DFT results

| Formula | Symmetry | System | measured | Functional | Remark | Result |
|---|---|---|---|---|---|---|
| ZnCd3S2Te2 | R3m | - | - | r2SCAN | - | computed band-gap energy 0.54 eV |
| Zr2As | P4/nmm | - | - | r2SCAN | - | V/N 19.8 A^3/atom |
| Ga2In2AsSbP2 | Pm | 0.5 GPa | - | HSE06 | - | minimum optical phonon frequency ω_min at the Γ point (imaginary modes negative) 49.18 cm-1 |
| BaAs | P-62m | - | - | AK13 | - | electron effective mass 0.47 m₀ |
| ordered Sr0.5Ba0.5O2 | C2/m | - | - | PBEsol | - | hole conductivity effective mass (directional harmonic mean) 2.863 m₀; isotropic shear modulus μ (Hill approximation) 41.16 GPa; VRH Young's modulus 105.5 GPa; Poisson's ratio (Voigt–Reuss–Hill average) 0.281; isotropic aggregate VP 5.005 km s⁻¹ |
| NiFe3Ta2 | R-3m | - | - | PBEsol | - | magnetic moment 0.49 μ_B/atom |
| MoPd3Se5 | R3 | - | - | HSE06 | doubtful: it includes the strain energy of another functional's geometry | E_f -0.10 eV/atom |
| ZnAu2MgBa | F222 | - | - | r2SCAN | - | DOS near EF (about ±0.4 eV) 0.433 states/eV per atom |
| ordered Cs0.5Rb1.5S | P-4m2 | - | - | WC | - | computed Eg (direct) 2.067 eV |
| Ag2Cs4PAs | Amm2 | - | - | r2SCAN | - | V/N 36.0 A^3/atom |
| MgCO3 | P321 | -2% uniaxial strain parallel to [0001] | - | GW (G0W0 from r²SCAN) | - | computed Eg (direct) 8.610 eV |
| TiW | P21/m | - | - | LDA | - | DOS near EF (about ±0.2 eV) 1.151 states/eV per atom; average band velocity magnitude at EF 3.398 10⁵ m/s; ħω_p (directional average) 5.631 eV; directionally averaged resistivity–mean free path product 6.993 10⁻¹⁶ Ω m² |
| Ga4Pt2ZrHf | Amm2 | - | - | MS0 | - | computed band-gap energy 0.00 eV |
| Mo2PtNi | I4/mmm | - | - | PBEsol | - | DOS near EF (about ±0.2 eV) 1.006 states/eV per atom; average band velocity magnitude at EF 3.600 10⁵ m/s; isotropic shear modulus μ (Hill approximation) 116.6 GPa; VRH Young's modulus 307.3 GPa; c11 353.8 GPa; c12 281.8 GPa |
| Al3P2As | P6_3mc | - | - | PBEsol | - | directionally averaged long-wavelength refractive index 2.958 |
| AgBO2 | C2/c | - | - | LDA | - | V/N 11.4 A^3/atom |
| Ni2CrIn3O6 | C2/m | - | - | PET-OMat-S (machine-learned potential) | - | K0 115 GPa |
| Hg2Be3S4Se | R3m | - | - | PBEsol | - | V/N 18.6 A^3/atom |
| PbIn2MgCl6 | R3 | - | - | PET-MAD-S 1.6 (machine-learned potential) | - | E_f -1.42 eV/atom |
| HfZn2O4 | Cmmm | - | - | r²SCAN+D3(BJ)-ATM | - | V/N 11.8 A^3/atom |
| MoW3S3Se5 | P3m1 | +2% biaxial strain parallel to (0001) | - | HSE06+D3(BJ) | - | computed band-gap energy 0.67 eV |
| YLaKRbO4 | P2/m | - | - | r2SCAN | - | E_f -2.90 eV/atom |
| Cu2Sb-type AlMnGe | P4/nmm | (110) biaxial strain, ε∥ = +2%, ε⊥ = 0 | unstrained AlMnGe (P4/nmm): band gap 0 eV (metallic, no gap) | HSE06 | - | computed band-gap energy 0.00 eV |
| Bi2La | Pnma | - | - | PBEsol | without LO-TO splitting | ω_max(Γ) 124 cm-1 |